{"compound": "orthorhombic MnGeO₄", "space_group": "Pmn2₁, no. 31", "method": "HSE06", "calculated electronic band gap [eV]": 2.10}
{"compound": "tetragonal Li₁₆Cu₃₂GaGe₃Si₁₂", "space_group": "I4mm, no. 107", "method": "r²SCAN", "G-modulus [GPa]": 51, "tensile modulus [GPa]": 133}
{"compound": "monoclinic MgWO₄", "method": "r2SCAN+U, of the electrons alone, at long wavelengths", "birefringence δ": 0.205, "refractive index": 2.014, "expt.": "refractive index 2.016 (at 1064 nm, middle principal value, prisms)"}
{"compound": "orthorhombic Be(OH)₂", "space_group": "P2₁2₁2₁, no. 19", "method": "r²SCAN", "formation energy from the elements [eV/atom]": -1.82, "expt.": "formation enthalpy -902.5 kJ/mol, or -1.871 eV/atom (298 K)"}
{"compound": "monoclinic Ni₃Mo₂O₆", "space_group": "C2/m, no. 12", "method": "r2SCAN+U", "G-modulus [GPa]": 86, "tensile modulus [GPa]": 221}
{"compound": "Sr6Ge3N4", "space_group": "Ccce", "method": "PBEsol", "ρ [g/cm^3]": 4.40, "energy relative to competing phases [meV atom⁻¹]": 110, "density of states at the Fermi energy [per eV per atom]": 0.31}
{"compound": "rhombohedral Rh₃SbS₆(0001) slab", "space_group": "R3, no. 146", "method": "r²SCAN", "specific surface energy [J/m²]": 0.46}
{"compound": "orthorhombic ZrNb₂V₂O₆", "space_group": "Cmcm, no. 63", "method": "r2SCAN+U", "max. atomic moment [μ_B]": 2.21, "μ_0M_s [T]": 0.00, "lowest energy among non-FM spin configurations, referenced to FM [meV per magnetic atom]": -155.8}
{"compound": "monoclinic Cs₂I₄O₁₁", "space_group": "P2₁, no. 4", "method": "HSE06", "cell volume per atom [Å³ per atom]": 19.7, "expt.": "Cs2I4O11 (P21/c): volume 19.29 Å³/atom (293 K, diffraction)"}
{"compound": "tetragonal FePtAl₂", "space_group": "P4/mmm, no. 123", "system": "spin polarisation off", "method": "r²SCAN", "cell volume per atom [Å³ per atom]": 12.9}
{"compound": "HfZrO4", "space_group": "Cmmm", "method": "r²SCAN", "net magnetization [μB/atom]": 0.00}
{"compound": "triclinic Tl₂ReTcS₄", "space_group": "P1, no. 1", "method": "G0W0@r2SCAN (with r2SCAN's spin-orbit coupling added)", "calculated minimum direct band gap (G0W0+SOC) [eV]": 1.68, "lowest direct bandgap relative to the fundamental bandgap (one-shot GW with spin-orbit interaction) [eV]": 0.17}